{"compound": "ε-FeSi-type NiSi", "method": "DFT (PBEsol)", "volume [Å³/atom]": 11.2, "experiment": "NiSi (Pnma): volume 12.09 Å³/atom (diffraction)"}